TM run on TiHfSi (space group P4/nmm) finished: average volume per atom = 17 Å3/atom
LDA run on Ag5Al (space group P4/mmm), -1.5% uniaxial strain along [100] finished: average volume per atom = 16 Å3/atom
r2SCAN run on CoSc4 (space group P-1) finished: average volume per atom = 21 Å3/atom
r²SCAN+D4 run on SiC (silicon carbide) (space group P42/mnm), -2% strain applied along the [100] axis finished: average volume per atom = 11 Å3/atom [experiment: unstrained SiC (R3m): volume = 10.36 Å³/atom (diffraction)]
rVV10 run on Pt2ZrS4Se2 (space group Cm) finished: average volume per atom = 22 Å3/atom
r2SCAN run on ZnSr2S2F2 (space group P-4m2) finished: average volume per atom = 19 Å3/atom
PBEsol run on Ti2AgPdGa2 (space group P-6m2), at 12 GPa finished: average volume per atom = 14 Å3/atom
HSE06 run on Ga5As2Sb3 (space group R-3m) finished: average volume per atom = 22 Å3/atom
PBEsol+D3 run on wurtzite ZnS (space group P63mc) finished: average volume per atom = 19 Å3/atom [experiment: volume = 19.81 Å³/atom (diffraction)]
r²SCAN+D3(BJ)-ATM run on AgCu3Cs4 (space group Pmm2), biaxially strained by -1% in the (001) plane finished: average volume per atom = 38 Å3/atom
MACE-MPA-0 (machine-learned potential) run on TaNi2PO7 (space group Cm) (remark: not the ground state) finished: average volume per atom = 12 Å3/atom
r²SCAN+D3(BJ) run on InBa2O3F (space group P4/nmm) finished: average volume per atom = 17 Å3/atom
PBEsol run on Al4ZnAs4Se (space group R3m) finished: average volume per atom = 23 Å3/atom
r2SCAN run on CoW (space group Pmma), biaxially strained by +1.5% in the (001) plane finished: average volume per atom = 13 Å3/atom
MACE-MPA-0 (machine-learned potential) run on Ge3Se2Te (space group P21/m) (remark: doubtful: the cell's symmetry or starting geometry may have kept it from a lower structure) finished: average volume per atom = 24 Å3/atom
LDA+SOC run on InNaFr2F6 (space group Fm-3m) finished: average volume per atom = 17 Å3/atom